compound; symmetry; case; method; remark; mean atomic volume [Å³/atom]; experimental value
orthorhombic Mn₂SiSe₄; Cmmm; -; GGA-PBEsol; -; 19.8; -
trigonal Ti₂TaN₃; P31m; -; vdW-DF2; -; 13.3; -
tetragonal ZnPt₃V₂; P4/mmm; -; SevenNet-0 (machine-learned potential); -; 14.6; -
tetragonal NiRu₂Y₃; P4/mmm; -1% equibiaxial strain in (110); GGA-PBEsol; -; 18.6; -
monoclinic SnNaH; P2₁/m; -; OFR2; -; 20.7; -
cubic MnTiF₆ (manganese hexafluorotitanate); Fm3̄m; [111] axis strained uniaxially by +2%; MACE-MPA-0 (machine-learned potential); -; 16.4; -
cubic Ca₄LiB₃N₆; Im3̄m; -; PET-OMat-S+D3(BJ) (machine-learned potential); -; 12.6; volume 12.86 Å³/atom (diffraction)
orthorhombic GaAlMgO₄; Imma; -; r²SCAN; -; 9.9; -
tetragonal AlNaS₂; P4̄m2; -; r2SCAN+D3(BJ); -; 22.4; -
tetragonal Ca₂LiPO; P4/mmm; -; GGA-PBEsol; -; 16.9; -
MnP-type nickel monosilicide; -; -; r²SCAN; -; 11.9; volume 12.09 Å³/atom (diffraction)
trigonal Sn₃TiS₃Se₅; P3m1; -; rVV10; -; 24.8; -
cubic Cs₂Pt (cesium platinide); Fm3̄m; -; GGA-PBEsol; -; 41.2; -
Cs2BaZn2Se3S; Cm; -; r2SCAN+rVV10; -; 31.6; -
cubic ZnPtHfMg; F4̄3m; +1.5% equibiaxial strain in (001); TM; -; 16.7; -
tetragonal Mn₂CaP₂; I4/mmm; -; MACE-MPA-0 (machine-learned potential); -; 14.8; -
monoclinic HgMg₂Te₃; Cc; -; GGA-PBEsol; -; 33.7; -
trigonal Pt₂S₃Te; P3m1; -; HSE06+D3(BJ); doubtful: it relaxed to a cell whose proportions differ from the given one's by over 8%; 18.1; -
cubic NiLu; Pm3̄m; -; r2SCAN+rVV10; -; 17.3; -
monoclinic Ge₄SnSi₂C; Pm; -; GFN1-xTB (tight binding); -; 20.2; -
rhombohedral Ir₃CoSb₄Te₄; R3; -2.4% equibiaxial strain in (0001); r²SCAN; -; 21.2; -
rhombohedral Sn₂Zn₂MgSe₅; R3m; -; r²SCAN; -; 22.4; -
WSCl4; P-1; at 2 GPa; PET-MAD-S 1.6+D3(BJ) (machine-learned potential); -; 22.9; WSCl4 (P-1) at ambient pressure: volume 26.27 Å³/atom (diffraction)
Cd3Hg2SSe4; R3m; -; vdW-DF3-opt1; -; 28.2; -
Mg3Sb2O8; R-3m; -; OFR2; -; 11.9; -
monoclinic InBiSb₂S₆; Cm; external pressure of 4 GPa; rVV10; -; 23.2; -
trigonal AgAlSe₂ (silver aluminum selenide); P3m1; -1.5% equibiaxial strain in (0001); r²SCAN; -; 20.9; unstrained AgAlSe2 (I-42d): volume 23.83 Å³/atom (diffraction)
Ca4Cl3FAt4; I-42m; -; rev-vdW-DF2; -; 30.2; -
orthorhombic InSc₂Li; Cmcm; -; PET-OMAD-S (machine-learned potential); -; 20.9; -
orthorhombic PbNa₂Br₄; Cmmm; -; r2SCAN+D3(BJ); -; 30.4; -
NaAsTe2; R-3m; -; GGA-PBEsol; -; 28.0; -
tetragonal AuAgMg₂Ba; I4mm; -; PET-OMat-S (machine-learned potential); -; 26.6; -